DFT results

Calculations on K2GeClBr3 in Immm, No. 71 with BEEF-vdW yield a volume per atom of 35.5 Å3/atom. With PET-MAD-S 1.6+D3(BJ) (machine-learned potential), we obtain for Al2Ga2TeSe2S in Pm a volume per atom of 25.5 Å3/atom. With MACE-MPA-0 (machine-learned potential), we obtain for Ag6SbAsO8 in P23, No. 195 a volume per atom of 15.7 Å3/atom. Calculations on β-SeO2 in Pmc21 (+1.6% biaxial strain in the (001) plane) with HSE06+D3(BJ) yield a volume per atom of 14.3 Å3/atom. When unstrained SeO2 (P42/mbc) is measured, the volume is 14.65 Å³/atom (173 K, diffraction). With r2SCAN+D3(BJ), we obtain for BaBiAsO6 in P312 a volume per atom of 15.3 Å3/atom. Calculations on Cu3AsS4 in P-43m, No. 215 ((001)-plane biaxial strain: +2.4%) with PET-OMAD-S (machine-learned potential) yield a volume per atom of 18.1 Å3/atom. As measured, unstrained Cu3AsS4 (Pmn21) has a volume of 18.37 Å³/atom (diffraction). With HISS, we obtain for PbAg2SrGe in Imm2, No. 44 a volume per atom of 24.5 Å3/atom. With r2SCAN meta-GGA, we obtain for ScY3Mg2 in P4/mmm, No. 123 a volume per atom of 28.3 Å3/atom. With DFT (PBEsol), we obtain for AlBi2O4F in C2/m, No. 12 a volume per atom of 14.5 Å3/atom. With MACE-MPA-0 (machine-learned potential), we obtain for Al5InP3Sb3 in P3m1, No. 156 a volume per atom of 25.6 Å3/atom. With DFT (PBEsol), we obtain for Cd4MgS5 in I-4, No. 82 a volume per atom of 24.2 Å3/atom. Calculations on Ga2B3P5 in Imm2, No. 44 with PET-OMAD-S (machine-learned potential) yield a volume per atom of 14.5 Å3/atom. With r2SCAN meta-GGA, we obtain for Co2NiAl in P4/mmm a volume per atom of 11.2 Å3/atom. With SCAN, we obtain for Al2B3N5 in I-4m2, No. 119 a volume per atom of 7.5 Å3/atom. Calculations on Mg2C3 in C2/m, No. 12 ((100)-plane biaxial strain: -1.5%) with HISS yield a volume per atom of 10.6 Å3/atom. Calculations on Ti2NbIn in Fm-3m with r2SCAN meta-GGA yield a volume per atom of 17.9 Å3/atom.